BaTm6Ge7O24 (P21/m): calculated and measured properties

### Volume
| source | value | notes |
|---|---|---|
| r²SCAN | 13.76 Å³/atom | calculated |
| expt. | 13.91 Å³/atom | 298 K, diffraction |